Simulation summary

| formula | space group | case | theory | volume [Å³/atom] | measured |
|---|---|---|---|---|---|
| Ti2PtAl3 | P63/mmc | - | r2SCAN meta-GGA | 16 | - |
| tungsten mononitride | P63mc | (0001)-plane biaxial strain: +1.6% | r2SCAN meta-GGA | 10 | unstrained WN (P-6m2): volume = 10.23 Å³/atom (diffraction) |